| compound | space group | theory | remark | result | lab value |
|---|---|---|---|---|---|
| CuAlSe2 | P42/m | HSE06 hybrid DFT | - | calculated minimum direct band gap 4.101 eV | CuAlSe2 (I-42d): band gap 2.5 eV (optical absorption and thermoreflectance) |
| K2AlH5 | P4/mmm | N12 | without LO-TO splitting | highest phonon wavenumber at q = 0 (without LO–TO splitting) 1506 cm-1 | - |